Calculated properties

According to PBEsol, Sn<sub>6</sub>Mn<sub>6</sub>Hf [P6/mmm] (ε_[0001] = -1.5%, uniaxial) has a lattice constant a of 5.330 Å, a lattice constant c of 8.681 Å, a density of 9.488 g/cm³, a mean distance to the nearest neighbour of 2.682 Å, a shortest distance from Mn to its first shell of neighbours of 2.641 Å and a longest distance from Mn to its first shell of neighbours of 2.759 Å. In experiments on unstrained Sn6Mn6Hf (P6/mmm), a = 5.449, c = 8.977 Å (300 K, neutron powder diffraction).

At the LDA level, Ti4NbN5 [R-3m] shows a lattice constant a of 2.973 Å, a lattice constant c of 36.68 Å, a density of 6.289 g/cm³, a mean distance to the nearest neighbour of 2.096 Å, a shortest distance from Ti to its first shell of neighbours of 2.080 Å and a longest distance from Ti to its first shell of neighbours of 2.098 Å.

At the PBE level, RuBiO<sub>3</sub> [R3c] (-1.2% isotropic strain within the (0001) plane) shows a lattice constant a of 5.725 Å, a lattice constant c of 13.01 Å, a density of 9.663 g/cm³, a mean distance to the nearest neighbour of 2.120 Å, a shortest distance from Ru to its first shell of neighbours of 2.059 Å and a longest distance from Ru to its first shell of neighbours of 2.066 Å.

According to PBEsol, NiHf<sub>3</sub>Si<sub>4</sub> [Pm] (external pressure of 7.5 GPa) has a lattice constant a of 5.035 Å, a lattice constant b of 3.760 Å, a lattice constant c of 6.469 Å, a density of 9.767 g/cm³, a mean distance to the nearest neighbour of 2.446 Å and a mean distance from the Hf site to its first shell of neighbours of 2.851 Å.

According to PBE, YScO<sub>3</sub> [R-3c] (external pressure of 10 GPa) has a lattice constant a of 5.674 Å, a lattice constant c of 14.26 Å, a density of 4.557 g/cm³, a mean distance to the nearest neighbour of 2.005 Å, a shortest distance from O to its first shell of neighbours of 1.954 Å and a longest distance from O to its first shell of neighbours of 1.954 Å. Measurements on YScO3 (perovskite, Pnma) at ambient pressure find a density of 4.931 g/cm³ (from unit-cell volume).

At the PBEsol level, CoRhFe<sub>2</sub> [Cmmm] (+0.5% isotropic strain within the (100) plane) shows a lattice constant a of 5.693 Å, a lattice constant b of 11.72 Å, a lattice constant c of 2.881 Å, a density of 9.455 g/cm³, a mean distance to the nearest neighbour of 2.470 Å and a shortest distance from Rh to its first shell of neighbours of 2.531 Å.

At the PBEsol level, WGeSi [I4mm] (-1% isotropic strain within the (001) plane) shows a lattice constant a of 3.220 Å, a lattice constant c of 8.035 Å, a density of 11.34 g/cm³, a mean distance to the nearest neighbour of 2.619 Å, a shortest distance from W to its first shell of neighbours of 2.610 Å and a longest distance from W to its first shell of neighbours of 2.742 Å.

At the PBE level, Zn<sub>5</sub>CdO<sub>6</sub> [P3m1] (+0.5% isotropic strain within the (0001) plane) shows a lattice constant a of 3.348 Å, a lattice constant c of 16.29 Å, a density of 5.622 g/cm³, a mean distance to the nearest neighbour of 2.016 Å, a shortest distance from Cd to its first shell of neighbours of 2.170 Å and a longest distance from Cd to its first shell of neighbours of 2.249 Å.